Computed values

MoRu2Al (Fm-3m, no. 225) by PW91 -> mean density of states in a window of roughly ±0.2 eV centred on EF 0.856 states/eV per atom, mean Fermi velocity ⟨vF⟩ 2.632 10⁵ m/s
MoP (molybdenum monophosphide) (P-6m2, no. 187), biaxially strained by -1.6% in the (0001) plane by DFT (LDA) -> mean density of states in a window of roughly ±0.2 eV centred on EF 0.343 states/eV per atom, mean Fermi velocity ⟨vF⟩ 6.916 10⁵ m/s, strain energy per atom 9.409 meV atom⁻¹, mean in-plane normal stress in the tension-positive convention -6.997 GPa
C40 vanadium disilicide by optB86b-vdW -> mean density of states in a window of roughly ±0.2 eV centred on EF 0.579 states/eV per atom
MnFe2Co (P3m1, no. 156) by DFT-PBEsol -> mean density of states in a window of roughly ±0.2 eV centred on EF 1.332 states/eV per atom, mean Fermi velocity ⟨vF⟩ 2.779 10⁵ m/s, isotropically averaged Drude plasma energy 5.858 eV, in-plane Drude plasma frequency 5.957 eV, intraband plasma frequency ωp (E ∥ c) 5.655 eV, directionally averaged resistivity–mean free path product 4.636 10⁻¹⁶ Ω m²
Cu2CdSnO4 (P-3m1, no. 164), at p = 16 GPa by PBE+U+D3(BJ) -> mean density of states in a window of roughly ±0.2 eV centred on EF 0.470 states/eV per atom, highest spin moment of any atom 0.003 μ_B
Ta2CN (P4/nmm, no. 129), biaxially strained by +1% in the (100) plane by DFT-PBE -> mean density of states in a window of roughly ±0.2 eV centred on EF 0.365 states/eV per atom, strain energy per atom 3.658 meV atom⁻¹, mean in-plane normal stress in the tension-positive convention 5.491 GPa
Pd5ZnSe (P4/mmm, no. 123), lattice fixed to that of Pd5CdSe by DFT-PBE -> mean density of states in a window of roughly ±0.2 eV centred on EF 0.282 states/eV per atom
FePt2Ni (P4/mmm) by DFT-PBE -> mean density of states in a window of roughly ±0.2 eV centred on EF 0.818 states/eV per atom, mean Fermi velocity ⟨vF⟩ 3.544 10⁵ m/s, DOS spin polarization near EF -53.93 %, highest spin moment of any atom 3.085 μ_B
LiTiTe2 (P-3m1) by DFT (LDA) -> mean density of states in a window of roughly ±0.2 eV centred on EF 0.659 states/eV per atom, mean Fermi velocity ⟨vF⟩ 3.325 10⁵ m/s, highest spin moment of any atom 0.000 μ_B
Hf3TiN4 (Pm-3m, no. 221), +2.4% uniaxial deformation along [111] by DFT-r2SCAN -> mean density of states in a window of roughly ±0.2 eV centred on EF 0.358 states/eV per atom
WReSe4 (P-6m2, no. 187) by LAK -> mean density of states in a window of roughly ±0.2 eV centred on EF 0.538 states/eV per atom
Pd (palladium) (Fm-3m, no. 225) by DFT-r2SCAN -> mean density of states in a window of roughly ±0.2 eV centred on EF 2.080 states/eV per atom, mean Fermi velocity ⟨vF⟩ 2.858 10⁵ m/s, G_VRH 41.65 GPa, Young's modulus E in the Hill approximation 116.2 GPa, C11 213.3 GPa, C12 169.6 GPa; vs observed: shear modulus 44 GPa (ultrasonic pulse-echo overlap), Young's modulus 124 GPa (298 K), C11 227.1 GPa (fcc, 298 K), C12 173.5 GPa (single crystal)